* ScAgSe2 (R3m): MACE-MPA-0 (machine-learned potential) cell volume per atom 24.5 Å³/atom
* cubic Sn6SiO8 (#216), at 10 GPa: DFT-r2SCAN cell volume per atom 15.8 Å³/atom [experiment: Sn6SiO8 (P63mc) at ambient pressure: volume = 18.77 Å³/atom (diffraction)]
* tetragonal LuIrSi3 (#107): DFT-r2SCAN cell volume per atom 16.7 Å³/atom
* orthorhombic ordered SnPbS1.5Se0.5 (#47): HISS+SOC cell volume per atom 26.0 Å³/atom